Q: What does DD-RSH-CAM with spin-orbit coupling give for rhombohedral magnesium hafnate in R3c, No. 161?
A: The calculated band gap Eg is 8.3 eV.

Q: What does HSE06+D3 give for monoclinic CuAlTeSe in Cc, No. 9?
A: The net magnetic moment μ is 0.0 μ_B/atom.

Task: estimate the r²SCAN, for its lowest face result for Sr2BeO3 in Cmce.
Answer: E_surf 0.71 J/m² and surface ionization energy 3.16 eV

Q: What does DFT (r2SCAN) give for monoclinic SrCu2Sn2 in C2/m, No. 12?
A: The average volume per atom is 22 Å3/atom.

Q: What does DFT (r2SCAN) give for tetragonal Li7O2Cl3 in I4/mmm, No. 139?
A: The rigidity modulus is 34 GPa and the E-modulus is 82 GPa.

Task: estimate the r²SCAN+rVV10 result for hexagonal CaLaGa in P6_3/mmc, No. 194.
Answer: net magnetic moment μ 0.0 μ_B/atom

Q: What does DFT (r2SCAN) give for a (101)-oriented surface of monoclinic Ti4TaIr in C2/m, No. 12?
A: The work function is 3.7 eV.

Task: estimate the the study of a defect (r²SCAN+rVV10, against HSE06's band edges) result for the Ag_Hg defect in monoclinic HgZn2Se3 in Cc, No. 9.
Answer: formation energy of the defect with the Fermi level at mid-gap, under growth conditions that favour it 0.35 eV and formation energy of the defect on its preferred site (Fermi level at midgap, most favourable chemical potentials) 0.35 eV

Task: estimate the DFT (r2SCAN) result for orthorhombic Ni2RhB in Cmcm, No. 63.
Answer: volumetric mass density 9.54 g/cc, E_compound − E_competing phases 16 meV/atom, cohesive energy Ec 5.46 eV atom⁻¹ and Fermi-level density of states 0.84 per eV per atom

Task: estimate the r²SCAN+rVV10 result for Bi3AuSe2 in Cmmm.
Answer: volumetric mass density 10.09 g/cc, E_compound − E_competing phases 55 meV/atom, cohesive energy Ec 3.00 eV atom⁻¹ and Fermi-level density of states 0.31 per eV per atom

Task: estimate the the study of adsorption in BEEF-vdW (on RPBE's structures) result for a (10-10)-oriented surface of hexagonal Hf5BSb3 in P6_3/mcm, No. 193.
Answer: BEEF-vdW ensemble spread of the O* binding energy 0.35 eV

Task: estimate the DFT (r2SCAN) result for orthorhombic Mg2ZrIr3 in Cmmm, No. 65.
Answer: volumetric mass density 12.61 g/cc, E_compound − E_competing phases -6 meV/atom, cohesive energy Ec 5.77 eV atom⁻¹ and Fermi-level density of states 0.25 per eV per atom

Task: estimate the r²SCAN+rVV10 result for rock-salt lanthanum monotelluride in Fm-3m, No. 225.
Answer: net magnetic moment μ 0.0 μ_B/atom

Q: What does hybrid DFT (HSE06) give for cubic Na3SbSe3 in P2_13, No. 198?
A: The calculated Eg^dir is 2.78 eV and the calculated band gap with SOC is 2.60 eV.

Q: What does DFT (r2SCAN) give for a (211)-oriented surface of tetragonal Ni8Zn in I4/mmm, No. 139?
A: The work function is 4.4 eV.

Task: estimate the DFT (r2SCAN) result for cubic Ta2NbRu in Fm-3m, No. 225.
Answer: rigidity modulus 95 GPa and E-modulus 252 GPa

Task: estimate the r²SCAN+U result for triclinic Cu20O8(AsO4)7(SeO4) in P1, No. 1.
Answer: average volume per atom 12 Å3/atom

Task: estimate the DFT (r2SCAN) result for Cu7GaAl4 in C2/m.
Answer: volumetric mass density 6.28 g/cc, E_compound − E_competing phases 58 meV/atom, cohesive energy Ec 3.86 eV atom⁻¹ and Fermi-level density of states 0.26 per eV per atom

Task: estimate the DFT (r2SCAN) result for a (310)-oriented surface of tetragonal Ta2Cu in I4/mcm, No. 140.
Answer: E_surf 2.8 J/m²

Q: What does DFT (r2SCAN) give for a (111)-oriented surface of monoclinic Nb4Ru in C2/m, No. 12?
A: The E_surf is 2.4 J/m².

Task: estimate the hybrid DFT (HSE06) result for rhombohedral magnesium thioaluminate in R-3m, No. 166.
Answer: calculated Eg^dir 3.17 eV
In the lab, MgAl2S4 (Pnma) shows a band gap of 4.33 eV (single crystal, 13 K, optical absorption).

Task: estimate the r²SCAN, against HSE06's band edges result for interstitial H in Al2CO in R-3m.
Answer: donor level below the CBM 0.73 eV, ionization energy of the deepest defect level, measured from the nearer band edge 0.73 eV, acceptor level position above Ev 1.03 eV and H⁺ interstitial formation energy at the valence band edge 0.91 eV

Q: What does hybrid DFT (HSE06) give for Dion–Jacobson layered perovskite rubidium calcium tantalate?
A: The calculated Eg^dir is 4.16 eV, the volumetric mass density is 6.24 g/cc and the E_compound − E_competing phases is 35 meV/atom.

Task: estimate the DFT (r2SCAN) result for the V_Cd× defect in tetragonal CuCd2GaTe4 in I-42m, No. 121 (Cd-rich conditions).
Answer: formation energy 1.9 eV